First-principles data

formula, symmetry, system, theory, Ce(III) luminescence Stokes shift (est.) [eV], estimated bandwidth of each component of the Ce³⁺ emission doublet at 300 K [meV]
trigonal Ba2BO3Br, "P-3m1, #164", -, an estimate of Ce³⁺'s light (r2SCAN+U ΔSCF and a learned potential's force constants), 0.11, 141
LaLuO3, Pnma, -, an estimate of Ce³⁺'s light (r2SCAN+U ΔSCF and a learned potential's force constants), 0.31, 219
orthorhombic YNaSiO4, "Pnma, #62", -, an estimate of Ce³⁺'s light (PBEsol ΔSCF and a learned potential's force constants), 0.30, 232
tetragonal CaLi2SiO4, "I-42m, #121", -, an estimate of Ce³⁺'s light (PBEsol ΔSCF and a learned potential's force constants), 0.19, 181
monoclinic GdNaI4, "P2/m, #10", -, an estimate of Ce³⁺'s light (PBEsol ΔSCF and a learned potential's force constants), 0.22, 181
rhombohedral CaBa3NaB3N6, "R-3m, #166", -, an estimate of Ce³⁺'s light (PBEsol ΔSCF and a learned potential's force constants), 0.30, 232
triclinic AlSrLi3O4, "P-1, #2", -, an estimate of Ce³⁺'s light (PBEsol ΔSCF and a learned potential's force constants), 0.20, 182
rhombohedral CaBa3KB3N6, "R-3m, #166", -, an estimate of Ce³⁺'s light (r2SCAN+U ΔSCF and a learned potential's force constants), 0.16, 165
monoclinic vaterite (CaCO3), "C2/c, #15", -, an estimate of Ce³⁺'s light (PBEsol ΔSCF and a learned potential's force constants), 0.22, 193
tetragonal LaOF, -, -, an estimate of Ce³⁺'s light (PBEsol ΔSCF and a learned potential's force constants), 0.17, 174
Ca3Al2Hf2SiO12, I41/acd, site: Ca2, an estimate of Ce³⁺'s light (r2SCAN+U ΔSCF and a learned potential's force constants), 0.27, 220
Li8Sr3Ca3Si4N12, P1, -, an estimate of Ce³⁺'s light (r2SCAN+U ΔSCF and a learned potential's force constants), 0.34, 247